First-principles data

ordered Ga0.5Al0.5BSb2 [Cm, #8]; DFT-r2SCAN (remark: without LO-TO splitting); highest phonon wavenumber at q = 0 (without LO–TO splitting): 552 1/cm
Zr2CuAs4 [P-4m2]; DFT-HSE06; calculated VBM–CBM gap: 0.00 eV
AlCuPt2 [I4/mmm, #139]; DFT-PBEsol; orientation-averaged ρλ product: 10.76 10⁻¹⁶ Ω m²; resistivity–mean free path product in the basal plane: 13.83 10⁻¹⁶ Ω m²; ρλ figure of merit for c-axis transport: 7.446 10⁻¹⁶ Ω m²; isotropic Poisson ratio (VRH): 0.335; longitudinal wave speed c_L in a polycrystal: 4.751 km s⁻¹; v_t (polycrystal): 2.369 km s⁻¹
ordered Mo2CSi0.5Ge0.5 [P-6m2, #187]; DFT-PBEsol; average DOS within approximately ±0.2 eV of the Fermi level: 0.559 states/eV per atom; G_VRH: 91.69 GPa; Young's modulus E in the Hill approximation: 243.4 GPa; elastic constant C11: 328.9 GPa; elastic constant C12: 155.8 GPa; elastic constant C13: 201.3 GPa
SnCa2Te3 [Immm, #71]; PET-OMAD-S (machine-learned potential) (remark: without LO-TO splitting); highest phonon wavenumber at q = 0 (without LO–TO splitting): 181 1/cm
ZrWAlC [P-3m1]; BEEF-vdW; average volume per atom: 15.2 Å^3/atom
SnHfS3Se [Pm, #6]; rVV10; heat of formation: -0.97 eV per atom
GaNaH4 [F-43m, #216]; DFT-PBEsol; static relative permittivity: 16.9
PbCaK2O4 [P2/m, #10]; DFT-HSE06; average volume per atom: 15.7 Å^3/atom
beta-TaNO [P21/c], +1% biaxial strain in the (001) plane; DD-r²SCANH; calculated minimum direct energy gap: 3.416 eV; vs expt.: unstrained TaNO (P21/c): smallest direct gap = 2.67 eV (powder, optical)
CsTiO6Cl [P312], +2.4% biaxial strain in the (0001) plane, other dimensions held; DFT-PBEsol (remark: without LO-TO splitting); highest phonon wavenumber at q = 0 (without LO–TO splitting): 709 1/cm
ZrScP [P4/nmm, #129]; MS-PBEl; average DOS within approximately ±0.2 eV of the Fermi level: 0.880 states/eV per atom